Calculations on tetragonal Ag1 Cl2 Cu1 (P-4m2) with PET-MAD-S 1.6 (machine-learned potential) yield a volume per atom of 22.5 A^3/atom.
Calculations on orthorhombic Mg1 Pd1 Sc1 Zn1 (Imm2) with HISS yield a computed energy band gap of 0.00 eV.
With r²SCAN, we obtain for monoclinic Cu1 H2 K1 (C2/m) (+3% uniaxial deformation along [001]) a static dielectric constant of 8.9.
Calculations on RuAuZn2 (Fm-3m) with r²SCAN yield a D_calc of 12.57 g cm⁻³, an avg. NN distance r_NN of 2.640 angstrom, a lattice constant a of 6.096 angstrom and a mean distance d_avg of the 8 nearest atoms from the Au site of 2.640 angstrom.
Calculations on monoclinic S2 Se4 Ti2 W1 (Cm) with HSE06+D3(BJ) yield a volume per atom of 19.0 A^3/atom.
Calculations on Hf3VC4 (Pmmm) with PBEsol yield an elastic Debye temperature θ_D of 591.2 K.
Calculations on lithium niobate-type ZnGeO3 (-2% uniaxial deformation along [11-20]) with r²SCAN yield an elastic strain energy of 4.012 meV per atom and a uniaxial stress (tension positive) of -6.725 GPa.
Calculations on tetragonal Mo1 Pb1 Y1 (P4/nmm) (fixed YMoGe cell) with SevenNet-l3i5 (machine-learned potential) (remark: without LO-TO splitting) yield an ω_max(Γ) of 218 cm⁻¹.
Calculations on rhombohedral Al2 Ba1 O6 Ti1 (R-3) with rigid-ion Morse (force field) yield a volume per atom of 13.7 A^3/atom.
Calculations on trigonal Cd2 F6 Sr1 (P-31m) with SOGGA yield a stiffness matrix element C33 of 55.74 GPa, a stiffness matrix element C44 of 30.82 GPa, a max. Γ phonon freq. (computed cell) of 405.7 cm⁻¹, a Poisson's ratio (Voigt–Reuss–Hill average) of 0.360, a polycrystalline longitudinal sound velocity of 4.235 km/s and an isotropic aggregate V_S of 1.979 km/s.
With LDA, we obtain for chalcopyrite MgSiAs2 a volume per atom of 22.8 A^3/atom.
With PBEsol, we obtain for tetragonal Ni1 Si1 Y1 (P4/nmm) (remark: without LO-TO splitting) an ω_max(Γ) of 335 cm⁻¹.
Calculations on hexagonal Cd1 S1 Se1 Zn1 (P-6m2) with HISS+SOC yield a computed E_g^dir of 1.811 eV. Experimentally, Cd0.5Zn0.5S0.5Se0.5 (wurtzite, P63mc) has a band gap of 2.43 eV (film, 300 K, optical transmission).
With HSE06, we obtain for tetragonal ordered CdS0.6Te0.4 (I-4m2) a lattice constant a of 4.373 angstrom, a unit-cell parameter c of 30.43 angstrom, a D_calc of 5.212 g cm⁻³, an avg. NN distance r_NN of 2.645 angstrom, a min. S–1NN distance of 2.574 angstrom and a longest S–X distance (X = first-shell neighbor) of 2.585 angstrom.
With PET-OMat-S (machine-learned potential), we obtain for monoclinic ordered Mg0.5Zn0.5Cl (C2/m) a volume per atom of 29.9 A^3/atom.
Calculations on rhombohedral As1 Ga2 In2 P3 (R3m) with HSE06 yield a computed energy band gap of 0.70 eV.
With r²SCAN, we obtain for tetragonal Cu1 Ga4 Ni2 (I4/mmm) a mean density of states in a window of roughly ±0.2 eV centred on E_F of 0.340 states/eV per atom.
Calculations on orthorhombic Ga1 Pt1 Sr1 Zn2 (Imm2) with HSE12+SOC yield a computed energy band gap of 0.00 eV.
Calculations on full-Heusler Co2MnSb (under 1.5 GPa) with HSE06 yield a min. optical phonon freq. at Γ (imag. as negative) of 197.9 cm⁻¹.
Calculations on monoclinic Al3 As1 In1 Sb3 (Cm) ((001) biaxial strain, ε = +1%) with r2SCAN+D4 yield a volume per atom of 29.0 A^3/atom.
Calculations on cubic B1 C1 La2 Rh6 (Fm-3m) with MACE-MPA-0 (machine-learned potential) yield a polycrystalline longitudinal sound velocity of 4.890 km/s, an isotropic aggregate V_S of 2.355 km/s and an elastic Debye temperature θ_D of 316.3 K.
With r²SCAN, we obtain for cubic Co3 Ni1 (Pm-3m) (under 6 GPa) a min. optical phonon freq. at Γ (imag. as negative) of 194.9 cm⁻¹.
With PBEsol, we obtain for tetragonal Br1 I1 O1 Rb4 (I4mm) a bulk modulus B_0 of 13 GPa.
With DSH, we obtain for monoclinic Li2 O4 Rb2 Th1 (C2/m) ((010) in-plane biaxial strain of +2.25%, no out-of-plane cell relaxation) a computed E_g^dir of 6.631 eV.
Calculations on CaZn7O8 (P3m1) (+1.5% biaxial strain in the (10-10) plane) with r²SCAN yield a static dielectric constant of 9.2.
With LDA, we obtain for tetragonal Al1 Cu2 In1 Se4 (I-4) a min. optical phonon freq. at Γ (imag. as negative) of 59.91 cm⁻¹.
With PBEsol, we obtain for hexagonal Cd2 Mg1 S3 (P6_3mc) a min. optical phonon freq. at Γ (imag. as negative) of 26.68 cm⁻¹.
With TM, we obtain for AgAl2B6 (P6/mmm) a volume per atom of 9.0 A^3/atom.
Calculations on α-cristobalite SiO2 (+3% uniaxial deformation along [001]) with AM05 yield a computed E_g^dir of 5.695 eV. Experiment gives unstrained SiO2 (P42/mnm) an optical gap of 8.75 eV (single crystal, 290 K, optical absorption threshold).
With G0W0+BSE, we obtain for Zr3PbO8 (P-43m) a refractive index at 589 nm including excitonic effects of 2.514.
Calculations on orthorhombic ordered Cd0.75Zn0.25Se (Amm2) (shear strain of +3.6% between the [010] and [100] directions) with HSE06 yield a computed energy band gap of 1.52 eV.
Calculations on trigonal Ga2 Mn1 Ni3 (P-3m1) with HSE06 yield a mean density of states in a window of roughly ±0.2 eV centred on E_F of 0.379 states/eV per atom, a spin polarisation of the electronic states near the Fermi level of -42.12 % and a largest local spin magnetic moment μ_spin of 4.186 Bohr magnetons.